DFT results

[HSE12] RhTa₅ in P4/mmm, +2% biaxial strain parallel to (001): volume = 17.5 Å³ per atom
[r2SCAN+D3(BJ)-ATM] InSbF6 in C2/m (remark: doubtful): mean electron mass = 0.59 electron masses
[r²SCAN] CdO₂ in Pa3̄, fixed ZnO₂ cell: calculated smallest direct gap = 2.595 eV
[HSE] HgSbP in R3m, fixed HgAsP cell: calculated band gap = 0.00 eV
[GGA-PBEsol] HfK₂F₄BrCl in Cm, P = 6 GPa: lowest optical phonon at the zone centre (negative if imaginary) = 54.55 cm⁻¹, mean electronic relative permittivity = 2.848, long-wavelength refractive index (mean over directions) = 1.687
[PET-MAD-S 1.6+D3(BJ) (machine-learned potential)] Mg2Cd2SSe3 in P3m1: lowest optical phonon at the zone centre (negative if imaginary) = 35.06 cm⁻¹
[r²SCAN] GaCoFeV in F4̄3m, -1.6% biaxial strain parallel to (001): density of states within about 0.2 eV of the Fermi level = 0.579 states/eV per atom, mean Fermi velocity = 1.810 10⁵ m/s, spin polarisation near the Fermi level = 74.38 %, largest spin moment on one atom = 0.993 μB, energy relative to the unstrained cell = 2.996 meV/atom, mean in-plane stress, positive in tension = -2.423 GPa
[r²SCAN] Nb₂HfYGe₂ in P4mm: density of states within about 0.2 eV of the Fermi level = 0.655 states/eV per atom, Drude plasma energy (mean over directions) = 3.576 eV, Drude plasma energy (in the basal plane) = 3.693 eV, Drude plasma energy (along c) = 3.330 eV, resistivity times mean free path, ρλ (mean over directions) = 15.88 10⁻¹⁶ Ω m², resistivity times mean free path, ρλ (in the basal plane) = 14.74 10⁻¹⁶ Ω m²
[PET-OMat-S (machine-learned potential)] Cr₃Ta₄ in P6/mmm, uniaxial strain ∥ [0001]: +2.4%: volume = 15.7 Å³ per atom
[HSE] Cd₅S₃Se₂ in I4̄m2, uniaxial strain ∥ [001]: -1%: lattice constant a = 4.253 Å, lattice constant c = 29.62 Å, density = 5.059 g/cm³, mean distance to the nearest neighbour = 2.583 Å, shortest distance from Cd to its first shell of neighbours = 2.556 Å, longest distance from Cd to its first shell of neighbours = 2.645 Å
[HISS] Bi₂NbTa in Pmm2: volume = 22.2 Å³ per atom
[HISS] InAl₂GaPAs₃ in Pm: energy of mixing from GaAl3PAs3 and GaIn3PAs3 in the Pmm2 structure = 6.266 meV/atom
[r²SCAN] CrCuSe4 in P2/m, on the lattice of CrAuSe4: highest zone-centre vibration of the computed cell = 259.0 cm⁻¹, largest spin moment on one atom = 3.017 μB
[PET-OMat-S (machine-learned potential)] TaLaO₄ in I4₁/amd, fixed LaVO₄ cell (remark: without LO-TO splitting): top optical phonon = 924 cm⁻¹ [observed: unstrained TaLaO4 (P21/c): highest zone-centre phonon = 832 cm⁻¹ (polycrystal, 97.5% dense, infrared reflectivity fit)]
[PET-OMat-S (machine-learned potential)] Hf₂N in P3̄m1 (remark: without LO-TO splitting): top optical phonon = 482 cm⁻¹
[r²SCAN] Al₂Ru₃Mo in P4/mmm: lattice constant a = 3.003 Å, lattice constant c = 9.151 Å, density = 9.121 g/cm³, mean distance to the nearest neighbour = 2.600 Å